Computed values

chlorargyrite (AgCl), gap: HSE06, wavelength: 589, thickness: 500 by r2SCAN+rVV10 with independent particles and HSE06's gap, at 589 nm → optical constant n at 589 nm 2.15, Δn(589 nm) 0.000; vs expt.: refractive index = 2.0965 (at 500 nm, 297.05 K)
vacancy-ordered double perovskite Cs2PdBr6 (space group Fm-3m, No. 225), gap: HSE06, wavelength: 589, thickness: 500 by r2SCAN with independent particles and HSE06's gap, at 589 nm → optical constant n at 589 nm 2.78, Δn(589 nm) 0.000
CaIrO3-type Al2O3 by r2SCAN with independent particles and HSE06's gap, at 589 nm → optical constant n at 589 nm 1.78; vs expt.: Al2O3 (phase not stated): refractive index = 1.768 (wavelength and polarisation not clearly stated)
cubic AcAlO3 (space group Pm-3m, No. 221) by r2SCAN with independent particles and HSE06's gap, at 589 nm → optical constant n at 589 nm 2.00
tetragonal PdInGaTe4 (space group I-4, No. 82), gap: own, wavelength: 589, thickness: 500 by r2SCAN+rVV10 with independent particles and r2SCAN+rVV10's gap, at 589 nm → optical constant n at 589 nm 4.50, Δn(589 nm) 0.029
tetragonal CaThV2O8 (space group I-4m2, No. 119) by r2SCAN with independent particles and HSE06's gap, at 589 nm → optical constant n at 589 nm 2.07
Ba2SrUO6 (space group R-3), gap: HSE06, wavelength: 589, thickness: 500 by PBEsol with independent particles and HSE06's gap, at 589 nm → optical constant n at 589 nm 2.05, Δn(589 nm) 0.026
LaScO3 (space group R3c) by r2SCAN with independent particles and HSE06's gap, at 589 nm → optical constant n at 589 nm 2.10; vs expt.: LaScO3 (Pnma): refractive index = 2.11 (film, ellipsometry at 400 nm)